DFT results

Calculations on Ba2Mg3In2 (C2/m) with r²SCAN yield a stiffness matrix element C11 of 47.5 GPa, a stiffness matrix element C12 of 22.4 GPa, a stiffness matrix element C13 of 11.4 GPa, a stiffness matrix element C22 of 56.9 GPa, a stiffness matrix element C23 of 18.5 GPa and a stiffness matrix element C33 of 46.7 GPa.
With r2SCAN+rVV10, we obtain for Cs3BaCd2Cl9 (P-3m1) an electron DOS mass mde of 0.42 m_e, an effective conduction band density of states (300 K) of 6.8e+18 cm^-3, an energy offset of the second conduction band from the first of 2.03 eV, an effective mass of a hole (m*h) of 1.1 m_e, a hole density-of-states effective mass of 6.1 m_e and an effective density of states in the valence band at room temperature of 3.7e+20 cm^-3.
Calculations on Cs2SmYS4 (P2/m) with r2SCAN+rVV10 shifted to the HSE06 gap yield a refractive index at 589 nm normal to the ab plane of 2.23, an index of refraction for b-polarized light (589 nm) of 2.30 and a refractive index for 589 nm light polarised parallel to the a-axis of 2.30.
Calculations on K2GaAlSe4 (I-4) with r2SCAN+rVV10 yield an electron effective mass in the ab plane of 0.30 m_e and an electron effective mass along the c axis of 0.35 m_e.
With r2SCAN+U, we obtain for BaPu(BO3)2 (R-3) a formation energy relative to the convex hull of 57 meV per atom and a D_calc of 5.77 g cm⁻³.
Calculations on Ca2Au4ZnSi3 (P-4m2) with r²SCAN yield a volume-normalized absorption cross section of a small nanosphere in water (400–700 nm) of 23 μm²/μm³ and a volume-normalized absorption cross section of a small nanosphere in water (700–1350 nm) of 6.8 μm²/μm³.
With HSE, we obtain for CuBaN (P4₂/mmc) a calculated energy gap of 0.00 eV.
With r²SCAN, we obtain for PtRh₂V (Ama2) a density of states at the Fermi energy including spin-orbit interaction of 0.78 per eV per atom and a binding energy per atom relative to free atoms (SOC included) of 5.54 eV atom⁻¹.
Calculations on Ti2Si (P63/mmc) with r²SCAN yield a bulk resistivity times mean free path along the axis where the product is largest of 227 ×10⁻¹⁶ Ω m².
With r2SCAN+rVV10, we obtain for Ra₄AsBr₄ (C2/m) a mean atomic volume of 44.1 Å³/atom.
Calculations on YCl₃·6H₂O (P2/c) with HSE yield a calculated min. direct gap of 7.05 eV and a calculated band gap including spin-orbit coupling of 7.05 eV.
With r²SCAN, we obtain for LiKS (P6₃/mmc) a 3p-projected electron count per K site in the occupied bands of 6.0, a band center ε_3p − E_VBM of occupied K states of -12.95 eV, a 3p-projected electron count per S site in the occupied bands of 5.4 and a band center ε_3p − E_VBM of occupied S states of -0.79 eV.
Calculations on C₃H₇NO₄ (Pna2₁) with r2SCAN+rVV10 yield a 2p-projected electron count per N site in the occupied bands of 2.1 and a band center ε_2p − E_VBM of occupied N states of -7.29 eV.
Calculations on ZnPdSc₂ (P4/mmm) with r²SCAN yield a formation energy per atom of -0.66 eV atom⁻¹.
Calculations on dysprosium oxide (R3̄c) with r2SCAN shifted to the HSE06 gap (remark: 4f levels left out) yield an energy at which direct absorption first reaches 1 per micrometre of 6.02 eV, a calculated energy difference ΔE (absorption onset minus band gap) of 0.21 eV, an energy at which direct absorption first reaches 10 per micrometre of 6.39 eV, an α at 589 nm (direct transitions only) of 0.00 per μm and an ideal solar cell efficiency for a 0.5 μm thick absorber with direct absorption only of 0.0 %.
Calculations on Rh3Bi2Se2 (C2/m) with r²SCAN yield a 4d-projected electron count per Rh site in the occupied bands of 8.3, a Rh 4d-band center vs. EF (occupied states) of -2.65 eV, a 6s-projected electron count per Bi site in the occupied bands of 1.9, a Bi 6s-band center vs. EF (occupied states) of -11.13 eV, a 6p-projected electron count per Bi site in the occupied bands of 2.8 and a Bi 6p-band center vs. EF (occupied states) of -3.56 eV.
Calculations on MnTlFrCl₄ (P2₁/m) with r2SCAN+U+rVV10 yield a 6s-projected electron count per Tl site in the occupied bands of 1.9, a band center ε_6s − E_VBM of occupied Tl states of -3.20 eV, a 6p-projected electron count per Tl site in the occupied bands of 0.8, a 3d-projected electron count per Mn site in the occupied bands of 5.2, a band center ε_3d − E_VBM of occupied Mn states of -2.46 eV and a 3p-projected electron count per Cl site in the occupied bands of 5.6.
With r²SCAN, we obtain for Ga₈Ag₂Rh (C2/m) a CIELAB lightness L* of 87, an a* (CIELAB colour) of -1, a yellowness (b*) of 1 and a C* of 1.
Calculations on Ga₃CaGe (Cm) with r²SCAN yield a calculated energy gap of 0.00 eV.
Calculations on NiSr₂As₂ (C2/m) with r²SCAN yield a real permittivity ε′ at 633 nm of 4.2 and an ε2 at 633 nm of 12.
With r²SCAN, we obtain for AlLa₅Si₂ (I4/mcm) a bulk resistivity times mean free path along the axis where the product is largest of 40.7 ×10⁻¹⁶ Ω m² and a charge-current spin polarization Pj of 23 %.
Calculations on Ag₂Pd₂Ca₇ (Imm2) with r²SCAN yield a shear modulus G of 13.8 GPa, a Young's modulus of 36.5 GPa, a Poisson ratio (ν) of 0.32, a D_calc of 3.74 g cm⁻³, a bulk modulus under hydrostatic loading of 34.4 GPa and a universal anisotropy index A^U of 0.82.
Calculations on Co₂K₆O₅ (P4₂/mnm) with r²SCAN yield an average spin moment per Co atom including induced moments of 2.89 Bohr magnetons.
Calculations on Ru₂NiZr₃ (P4/mmm) with r²SCAN yield a 4d-projected electron count per Zr site in the occupied bands of 3.0, a Zr 4d-band center vs. EF (occupied states) of -2.77 eV, a 3d-projected electron count per Ni site in the occupied bands of 8.7, a Ni 3d-band center vs. EF (occupied states) of -2.55 eV, a 4d-projected electron count per Ru site in the occupied bands of 7.4 and a Ru 4d-band center vs. EF (occupied states) of -2.81 eV.
With r2SCAN+rVV10, we obtain for C₉H₁₂N₈ (P1̄) a formation energy per atom of -0.08 eV atom⁻¹.
Calculations on BiIn₂As (I4̄2d) with r2SCAN+rVV10 yield a mean atomic volume of 32.6 Å³/atom.
Calculations on Cu3Co4O12 (Im-3) with r2SCAN+U yield an imaginary part of the dielectric constant due to interband transitions at 3 eV of 10 and an imaginary part of the dielectric constant due to interband transitions at 5 eV of 6.3.
With r²SCAN, we obtain for TaNi7As2 (I4/mmm) an unscreened Drude plasma frequency ħω_p of 2.92 eV, a smallest principal value of unscreened ħω_p of 1.91 eV, a lowest plasmon energy of 18.20 eV, a plasmonic FOM (−Re ε/Im ε) at 633 nm of 0.20, an absorptance averaged over the solar spectrum in the opaque limit of 39 % and a light transmittance τv of a 10 nm layer of 19 %.
Calculations on PmKSe₂ (R3̄m) with r2SCAN+rVV10 yield an average atomic basin volume of potassium from Bader analysis of 21.4 Å^3, an average atomic basin volume of promethium from Bader analysis of 19.4 Å^3 and an average atomic basin volume of selenium from Bader analysis of 39.7 Å^3.
With r²SCAN, we obtain for Au₂CaLi₂As₂ (R3̄m) a density of states at the Fermi energy including spin-orbit interaction of 0.13 per eV per atom.
With r²SCAN, we obtain for Sr2Rh4SnBi3 (P-4m2) a mean atomic volume of 23.5 Å³/atom.
With r2SCAN+rVV10, we obtain for KLu(C₂O₄)₂·4H₂O (I4₁/a) a mean atomic volume of 10.6 Å³/atom. When it is measured, the volume is 11.01 Å³/atom (293 K, diffraction).